SO3 (Pnna); DFT-r2SCAN; theoretical Eg (direct): 3.154 eV
PbHfO3 (R3m), -2.25% (0001) biaxial strain; DFT (LDA); theoretical Eg (direct): 2.789 eV; vs experiment: unstrained PbHfO3 (perovskite, Pbam): band gap = 3.4 eV (optical measurement)
SrCaSi (P4_2/mmc); DFT-r2SCAN; theoretical Eg (direct): 0.365 eV
HfO2 (P42/nmc), at 2.5 GPa; M06-SX; theoretical Eg (direct): 6.904 eV; vs experiment: HfO2 (monoclinic, P21/c) at ambient pressure: smallest direct gap = 5.61 eV (powder, 300 K, diffuse reflectance)
Rb2FCl (R-3m); r²SCAN+rVV10; theoretical Eg (direct): 5.326 eV
CuInSiO4 (Imma); DFT-HSE06; theoretical Eg (direct): 1.586 eV
SnSiO4 (I-4); DFT-HSE06; theoretical Eg (direct): 5.433 eV
InAl6N7 (R3m), +1% uniaxial strain along [0001], other dimensions held; HSE12s; theoretical Eg (direct): 2.532 eV
Al5P4Sb (Imm2); SG4; theoretical Eg (direct): 0.267 eV
AgVF6 (C2/m), uniaxial ε_[010] = +2%, ε⊥ = 0; DFT-HSE06; theoretical Eg (direct): 2.148 eV
TlSbF4 (C2), +1% (001) biaxial strain; DFT-r2SCAN; theoretical Eg (direct): 4.446 eV
beta-PbO2; HISS; theoretical Eg (direct): 1.617 eV
RbNaMgO2 (C2/c), at 5 GPa; DFT-HSE06; theoretical Eg (direct): 4.706 eV
CdHg2Zn2S5 (I-4m2), on the lattice of CdHg2Zn2Se5; DSH; theoretical Eg (direct): 1.492 eV
MgHg2ZnSe4 (P-42m); EV93; theoretical Eg (direct): 0.867 eV
BNbO4 (F-43m), +2% biaxial strain in the (001) plane; DFT-PBEsol; theoretical Eg (direct): 4.467 eV